Calculated properties

r2SCAN gives MgCdW2O8 (P2) (+3.6% uniaxial strain along [001], other dimensions held) (remark: doubtful) a directionally averaged hole effective mass (harmonic mean) of 1.981 m₀.

WC gives GaBP2 (P3m1) (uniaxial strain ∥ [0001]: -1%) a computed min. direct gap of 0.866 eV.

PET-OMAD-S (machine-learned potential) predicts that TaNbN2 (Pm) (-2% biaxial strain in the (001) plane) has a cell volume per atom of 10.4 Å^3/atom.

PBE gives GeSi7 (P-43m) (+1% uniaxial strain along [111]) a lowest Γ-point phonon frequency excluding acoustic modes (imaginary reported as negative) of 119.8 cm⁻¹.

PET-OMat-S (machine-learned potential) gives MgS (F-43m) an isotropic shear modulus μ (Hill approximation) of 19.60 GPa, an aggregate Young's modulus Y (VRH) of 52.58 GPa, an elastic stiffness constant C11 of 70.27 GPa, an elastic stiffness constant C12 of 47.79 GPa, an elastic stiffness constant C44 of 28.43 GPa and a ν (Hill average) of 0.342.

HSE06@PBE gives a sheet of Sb2SSeI2 a computed Eg of 2.33 eV.

LDA gives Mn2AlSb3 (P-6m2) (under 9 GPa pressure) a computed Eg of 0.00 eV.

PBEsol predicts that In2GaAl3N6 (Cm) (+2.4% uniaxial strain along [100]) has an E_strained − E_unstrained of 4.923 meV atom⁻¹ and a uniaxial stress σ (positive in tension) of 5.510 GPa.

PBE gives Co4Hf4Ge7 (I4/mmm) (biaxially strained by -0.5% in the (001) plane) a cell volume per atom of 15.0 Å^3/atom.

PBEsol predicts that Sn2Si3 (Cm) (-1% biaxial strain in the (001) plane) has a computed min. direct gap of 0.279 eV.

GW (G₀W₀@PBE) predicts that Cd2SeTe (P3m1) (at 8 GPa) has a computed min. direct gap of 1.076 eV.

r²SCAN+D3(BJ) gives HfGeO4 (Cmmm) a vt (polycrystal) of 3.938 km s⁻¹ and a ΘD (elastic) of 589.5 K.

PBE gives Sn2Ge3SiN8 (C2/m) a cell volume per atom of 11.2 Å^3/atom.

HSE06 gives Ba2ScGaO4F2 (I4/mmm) a computed Eg of 5.27 eV.

PBEsol predicts that Ga5AlP6 (P3m1) (+4.5% [0001]/[1-100] shear strain) (remark: doubtful: the result may have an error that comes from the set-up or the analysis) has a directionally averaged hole effective mass (harmonic mean) of 0.235 m₀.

TPSS gives CrFePd6 (I4mm) a magnetic moment per atom of 0.85 μB/atom.

PBEsol gives cubic BaTiO3 (Pm-3m) (uniaxial strain ∥ [110]: -0.5%) an E_strained − E_unstrained of 0.316 meV atom⁻¹ and a uniaxial stress σ (positive in tension) of -1.511 GPa.

TPSS predicts that Ti2HfCN2 (P3m1) has a density of electronic states g(E) within roughly 0.2 eV on either side of the Fermi level of 0.352 states/eV per atom.

SevenNet-l3i5 (machine-learned potential) gives Ba10InAl10Bi (Pmm2) a cell volume per atom of 33.1 Å^3/atom.

PBE gives GeSnPCl (R3m) a density of electronic states g(E) within roughly 0.2 eV on either side of the Fermi level of 0.084 states/eV per atom.

As measured, unstrained Cs2O (R-3m) has a volume of 33.10 Å³/atom (diffraction). r2SCAN gives anti-CdCl2-type Cs2O (biaxially strained by -1.2% in the (0001) plane) a cell volume per atom of 33.9 Å^3/atom.

PBEsol gives HfTi2N3 (C2/m) (-1.5% biaxial strain in the (001) plane) a first-shell Ti bond distance (max.) of 2.185 angstrom and a strain along the (001) plane normal of 1.025 %.

PBEsol predicts that KMgAs (P4/nmm) has an electron band mass of 0.14 m₀.

PBEsol gives SrBiO2I (Cmcm) (-1.5% uniaxial strain along [100], other dimensions held) a directionally averaged hole effective mass (harmonic mean) of 1.559 m₀, an E_strained − E_unstrained of 1.660 meV atom⁻¹ and a uniaxial stress σ (positive in tension) of -1.617 GPa.

PBEsol gives MgCdO2 (P4/mmm) a computed min. direct gap of 2.082 eV.

PBEsol gives Pt3PdGe2Si2 (Pm) (uniaxial strain ∥ [100]: +1.6%) a density of electronic states g(E) within roughly 0.2 eV on either side of the Fermi level of 0.248 states/eV per atom, an E_strained − E_unstrained of 1.796 meV atom⁻¹ and a uniaxial stress σ (positive in tension) of 2.425 GPa.

WC gives RuNiSi4 (R-3m) a cell volume per atom of 14.1 Å^3/atom.

As measured, LaFeO3 (orthorhombic perovskite, Pnma) has an ordered moment of 3.9 μB (for Fe). HSE06 gives LaFeO3 (R3m) a maximum spin magnetic moment on a single atom of 4.078 Bohr magnetons.

LDA predicts that Ta2GaAl (Cmmm) has a density of electronic states g(E) within roughly 0.2 eV on either side of the Fermi level of 0.416 states/eV per atom and a mean magnitude of the group velocity on the Fermi surface of 5.465 10⁵ m/s.

LDA predicts that Sr2SnRuO6 (I4/m) has a magnetic moment per atom of 0.20 μB/atom.

r²SCAN+rVV10 predicts that VNbO4 (Pmma) (spins antiparallel between neighbouring (010) planes) (remark: doubtful: it includes the strain energy of another functional's geometry) has a ΔE with respect to the FM-initialized state of 222.5 meV per V atom.

RPBE predicts that YAlN2 (I41/amd) (remark: doubtful: it includes the strain energy of another functional's geometry) has a formation energy from the elements of -1.01 eV per atom.